First-principles data

KB3O5 (#14)
functional: DFT-HSE06
lattice constant a: 9.425 Å
lattice constant b: 6.670 Å
lattice constant c: 21.169 Å
cell angle β: 94.04 degrees

CuAs2O4 (#135)
functional: r²SCANh
lattice constant a: 8.657 Å
lattice constant c: 5.531 Å
experiment: a = 8.59, c = 5.57 Å (trippkeite, single crystal, X-ray diffraction)

fluorite CdF2
functional: revTPSS
lattice constant a: 5.419 Å
experiment: a = 5.411 Å (fluorite)

B2 YCu
functional: vdW-DF2
lattice constant a: 3.552 Å
experiment: a = 3.477 Å (CsCl type)

Pd2ZrGa (#225)
functional: BEEF-vdW
lattice constant a: 6.495 Å
experiment: a = 6.375 Å (polycrystal, powder XRD)

MnP-type PdGe (#62)
functional: PBE0
lattice constant a: 5.759 Å
lattice constant b: 3.563 Å
lattice constant c: 6.228 Å
experiment: a = 5.8, b = 3.5 Å (powder, X-ray diffraction, on the paper's own axes)

PbVO2(SeO3)F (Pbca)
functional: DFT-r2SCAN
lattice constant a: 8.163 Å
lattice constant b: 12.968 Å
experiment: a = 8.147, b = 13.026, c = 9.812 Å (293 K, diffraction, on the paper's own axes)

K4Ge(P2S6)2 (C2/c)
functional: revTPSS
lattice constant a: 12.529 Å
lattice constant b: 8.093 Å
lattice constant c: 23.564 Å
cell angle β: 101.14 degrees

wurtzite MgTe (P63mc)
functional: r²SCAN+D3
lattice constant a: 4.550 Å
lattice constant c: 7.411 Å
experiment: a = 4.53, c = 7.35 Å (wurtzite)

YVO4 (#141)
functional: PBE+D3
lattice constant a: 7.136 Å
lattice constant c: 6.290 Å
experiment: a = 7.123, c = 6.292 Å (zircon type)

fluorite-type LaH2 (Fm-3m)
functional: rVV10
lattice constant a: 5.687 Å
experiment: a = 5.663 Å (fluorite)

SmNbO4 (C2/c)
functional: r²SCANh
lattice constant a: 7.185 Å
lattice constant b: 11.177 Å
lattice constant c: 5.138 Å
cell angle β: 131.60 degrees
experiment: b = 11.18 Å (powder XRD, on the paper's own axes)

Na2O (#225)
functional: BLYP
lattice constant a: 5.612 Å
experiment: a = 5.55 Å (295 K)

La4FeSb2Se10 (#57)
functional: DFT-PBE
lattice constant a: 15.768 Å
lattice constant b: 7.983 Å
lattice constant c: 13.834 Å
experiment: a = 15.596, b = 7.869, c = 13.96 Å (293 K, diffraction, on the paper's own axes)

LiAl(PO4)(OH) (#2)
functional: PBE0
lattice constant a: 5.035 Å
lattice constant b: 5.194 Å
lattice constant c: 7.050 Å
cell angle α: 106.55 degrees
cell angle β: 109.28 degrees
cell angle γ: 97.89 degrees
experiment: a = 5.18, b = 7.15, c = 5.04 Å (triclinic montebrasite, structure determination from earlier work, on the paper's own axes)

B2 RhAl
functional: HSEsol
lattice constant a: 2.951 Å
experiment: a = 2.98 Å (CsCl type)

rutile TiO2 (P42/mnm)
functional: B3LYP
lattice constant a: 4.621 Å
lattice constant c: 2.962 Å
experiment: a = 4.584, c = 2.953 Å (rutile)

scheelite CaWO4
functional: revPBE+D3
lattice constant a: 5.264 Å
lattice constant c: 11.445 Å
experiment: a = 5.243, c = 11.376 Å (scheelite, single crystal, single-crystal X-ray diffraction)

KAg2SbS3 (P-1)
functional: vdW-DF-cx
lattice constant a: 6.660 Å
lattice constant b: 9.392 Å
lattice constant c: 10.751 Å
cell angle α: 89.89 degrees
cell angle β: 93.39 degrees
cell angle γ: 91.32 degrees

K2SiO3 (#14)
functional: HSEsol
lattice constant a: 6.216 Å
lattice constant b: 12.709 Å
lattice constant c: 15.616 Å
cell angle β: 107.19 degrees

B2 ScPt (#221)
functional: SCAN
lattice constant a: 3.262 Å
experiment: a = 3.268 Å (diffraction)

trirutile NiTa2O6
functional: vdW-DF3-opt2
lattice constant a: 4.742 Å
lattice constant c: 9.078 Å
experiment: a = 4.722, c = 9.15 Å (trirutile)

rock-salt NdN
functional: B3LYP
lattice constant a: 5.197 Å
experiment: a = 5.15 Å (NaCl type)

InBr3 (#12)
functional: optB86b-vdW
lattice constant a: 6.755 Å
lattice constant b: 11.694 Å
lattice constant c: 6.696 Å
cell angle β: 109.17 degrees
experiment: a = 6.646, b = 11.641, c = 6.633 Å (diffraction, on the paper's own axes)